According to hybrid DFT (HSE06), beta-Si3N4 has a V/N of 10.3 Å³ per atom. In the lab, Si3N4 (P63/m) shows a volume of 10.39 Å³/atom (200 K, diffraction). At the SevenNet-0 (machine-learned potential) level, Cl substituting for S in MgZn3S4 (space group P-43m) (1 in 16) shows an energy of substitution of -0.12 eV.